First-principles data

epsilon-Mn$_4$N
functional: HSE06
total magnetic moment per atom: 3.06 μB per atom
measured: saturation moment per atom 0.2 μB (0 K)

TlScF$_6$ (R$\bar{3}$), +1.2% strain applied along the [0001] axis
functional: r2SCAN
total (electronic + ionic) dielectric constant: 8.3

Mg$_3$Sc$_4$Zr (P4/mmm)
functional: HISS
density of states within about 0.2 eV of the Fermi energy: 0.591 states/eV per atom

NbV$_2$ (Fd$\bar{3}$m)
functional: PBEsol
remark: without LO-TO splitting
highest optical phonon frequency at Γ: 360 cm⁻¹

TiTa4 (R-3m), -3.6% biaxial strain in the (0001) plane, other dimensions held
functional: r2SCAN
average nearest-neighbour interatomic distance: 2.758 Å
minimum first-shell distance around Ta: 2.754 Å
largest Ta–ligand distance in the first coordination shell: 2.887 Å

NbRuAl (P$\bar{6}$m2)
functional: rev-vdW-DF2
enthalpy of formation: -0.26 eV per atom

GaAsO$_3$ (R3m)
functional: r2SCAN
harmonic mean of the directional hole effective masses: 1.616 m0

CdAlB4 (P6/mmm)
functional: r2SCAN
remark: doubtful
cell length c: 7.248 Å
⟨d⟩ from the Cd site to its 12 NNs: 2.737 Å

KHF$_2$ (R$\bar{3}$m)
functional: DD-r2SCANH
theoretical lowest direct band-gap energy E$_{dir}$: 13.30 eV

ScRh$_2$PtB (P4/mmm)
functional: rev-vdW-DF2
elastic constant C$_{33}$: 416.0 GPa
elastic constant C$_{44}$: 58.59 GPa
Voigt-Reuss-Hill Poisson ratio ν$_{VRH}$: 0.315
polycrystalline longitudinal sound velocity: 5.504 km s⁻¹
polycrystalline shear wave velocity: 2.861 km s⁻¹
elastic Debye temperature θ$_D$: 394.4 K

AlNbO$_4$ (F$\bar{4}$3m)
functional: SOGGA11
average volume per atom: 23.8 A^3/atom

Al$_7$P$_2$As$_5$ (R3m)
functional: PET-OMAD-S (machine-learned potential)
average volume per atom: 22.2 A^3/atom

NiAuSn (I4/mmm), -0.75% strain applied along the [100] axis
functional: SevenNet-0 (machine-learned potential)
average volume per atom: 17.8 A^3/atom

HfRhPdCu (Pmmm)
functional: vdW-DF3-opt1
density of states within about 0.2 eV of the Fermi energy: 0.222 states/eV per atom
mean Fermi velocity ⟨v$_F$⟩: 3.423 10⁵ m/s

HfTa$_3$P$_2$ (I4mm)
functional: PBEsol
density of states within about 0.2 eV of the Fermi energy: 0.530 states/eV per atom
direction-averaged ω$_p$: 4.470 eV
intraband plasma energy for polarisation parallel to the basal plane: 4.513 eV
c-axis Drude plasma frequency: 4.381 eV
directionally averaged resistivity–mean free path product: 12.02 10⁻¹⁶ Ω m²
product of resistivity and electron mean free path in the ab plane: 11.84 10⁻¹⁶ Ω m²

InP (I4/m), at 0.5 GPa
functional: PBEsol
remark: without LO-TO splitting
highest optical phonon frequency at Γ: 359 cm⁻¹
measured: InP (zinc blende, F-43m) at ambient pressure: highest zone-centre phonon 302 cm⁻¹ (confocal micro-Raman)

Cu2O (Pn-3m)
functional: PBEsol+U
average volume per atom: 12.4 A^3/atom
measured: volume 12.97 Å³/atom (diffraction)

KTaO3 (Pm-3m)
functional: r2SCAN+D3(BJ)-ATM
remark: doubtful
lowest zone-centre optic mode frequency (negative when imaginary): 38.74 cm⁻¹

Ge$_3$Si$_6$C (Cm)
functional: PBEsol
enthalpy of formation: 0.20 eV per atom

Mg$_4$ZnHgO$_6$ (C2/m)
functional: r2SCAN
average volume per atom: 10.3 A^3/atom

W$_2$Re (Cmmm)
functional: GAM
average volume per atom: 15.4 A^3/atom

MgCdSSe (Pmm2), biaxially strained by -0.8% in the (010) plane
functional: BEEF-vdW
average volume per atom: 26.5 A^3/atom

Sr$_4$CdS$_5$ (I4/mmm)
functional: WC
theoretical lowest direct band-gap energy E$_{dir}$: 1.771 eV

LaCoO$_3$ (Imma)
functional: PBEsol
density of states within about 0.2 eV of the Fermi energy: 0.537 states/eV per atom